DFT results

Mn$_2$Bi$_3$, (0001)-oriented film, thickness of about 9 Å, with substitution of the outermost Mn by Re | AM05 (remark: doubtful: the result may owe much to the strain of another method's geometry) | total magnetic moment per atom: 0.5 μB per atom
orthorhombic silver copper sulfide (Pnma) | r2SCAN meta-GGA | mean atomic volume: 18 Å^3/atom [expt.: AgCuS (Pmc21): volume = 17.58 Å³/atom (13 K, diffraction)]
rock-salt magnesium oxide, Rh at the Mg position, 1-in-27 replacement | BEEF-vdW | total magnetic moment per cell: 1 Bohr magnetons | maximum site-projected spin moment: 0.755 Bohr magnetons
monoclinic Ti$_2$TaSi$_4$Ge$_2$ (C2) | DFT (PBEsol) | bulk modulus K: 159 GPa
trigonal Mo$_3$SnS$_6$Se$_2$ (P3m1), P at the S position (site 2 of 6), 1-in-18 replacement | r2SCAN meta-GGA (remark: doubtful: it includes the strain energy of another functional's geometry) | substitution energy: 1.6 eV
orthorhombic Ta$_5$Rh (Cmmm), (010) slab, 20.3 Å slab | PET-MAD-S 1.6 (machine-learned potential) | specific surface energy: 2.9 J/m^2
Cu2CdGeS3Te (Cm) | DFT (PBEsol) | calculated energy separation between the highest filled and lowest empty states: 0.145 eV
rhombohedral ScZrN$_2$ (R-3m), (11-20) slab, 6.4 Å slab | HSE06 hybrid DFT | D(E) averaged from about 0.2 eV below to about 0.2 eV above E$_F$: 0.412 states/eV per atom
monoclinic Ta$_3$Te$_2$Se$_4$ (Cm) | r2SCAN meta-GGA | D(E) averaged from about 0.4 eV below to about 0.4 eV above E$_F$: 0.352 states/eV per atom
Y2FePt3Ge4 (P-4m2) | HSE06 hybrid DFT | D(E) averaged from about 0.4 eV below to about 0.4 eV above E$_F$: 0.335 states/eV per atom
orthorhombic NbWB (Cmcm), (100) slab, 9.7 Å slab | SevenNet-l3i5 (machine-learned potential) | specific surface energy: 3.6 J/m^2
orthorhombic Rh$_3$Ga (Pmmn), (100) slab, 6.6 Å slab | SOGGA | D(E) averaged from about 0.2 eV below to about 0.2 eV above E$_F$: 1.238 states/eV per atom
trigonal ZrSnPt$_2$S$_8$ (P3m1), neutral vacant S site (site 5 of 8), 36-atom supercell, referenced to the pure elements | rev-vdW-DF2 | defect formation enthalpy ΔH$_f$: 2.1 eV
tetragonal ordered Hf$_{0.5}$Ti$_{0.5}$NiCuIn (P-4m2), neutral Ti-on-Ni antisite, 32-atom simulation cell | r2SCAN meta-GGA | average nearest-neighbor outward relaxation at the defect site: 0.019 Å | largest displacement magnitude among host-lattice atoms: 0.101 Å
monoclinic ScInS$_3$ (Cc) | r2SCAN+D3(BJ) | unit cell dimension a: 3.866 Å | cell length b: 19.00 Å | unit-cell parameter c: 6.326 Å
triclinic KInP (P-1) | DD-RSH-CAM | calculated band gap E$_g$: 1.3 eV
tetragonal ordered Ta$_{0.5}$Nb$_{0.5}$W (P4mm) | MS0 | mean atomic volume: 17 Å^3/atom
trigonal In$_2$AlP$_2$As (P3m1), Cd at the In position (site 1 of 4), 1-in-16 replacement | r2SCAN meta-GGA | unit cell dimension a: 4.103 Å | unit-cell parameter c: 20.34 Å | mean distance between the dopant and its 4 nearest neighbours: 2.573 Å | per-atom volume change ΔV/V$_0$: -0.188 %
monoclinic PtNb$_2$Te$_6$ (C2/m), Zr at the Nb position, 1-in-10 replacement | r2SCAN+rVV10 | unit cell dimension a: 13.75 Å | cell length b: 3.591 Å | unit-cell parameter c: 11.31 Å | mean distance between the dopant and its 7 nearest neighbours: 2.920 Å | per-atom volume change ΔV/V$_0$: 0.860 %
orthorhombic HfZr$_2$N (Cmc2$_1$), (100) slab, 8.0 Å slab | r2SCAN+SOC (remark: doubtful: it includes the strain energy of another functional's geometry) | specific surface energy: 2.2 J/m^2
tetragonal La$_5$SnTe$_4$ (I4/m), Lu at the La position (next to 1 Sn and 5 Te), 1-in-15 replacement | optPBE-vdW | D(E) averaged from about 0.4 eV below to about 0.4 eV above E$_F$: 0.638 states/eV per atom
tetragonal Ra$_2$TeH$_2$ (I4/mmm) | DFT (PBEsol) | mean atomic volume: 28 Å^3/atom
In8PAs6Sb (Cm) | r2SCAN meta-GGA | unit cell dimension a: 29.46 Å | cell length b: 4.334 Å | unit-cell parameter c: 7.501 Å
tetragonal Ta$_5$Mo$_4$Ni (P4/mmm), (101) slab, 9.4 Å slab | r2SCAN meta-GGA | specific surface energy: 3.3 J/m^2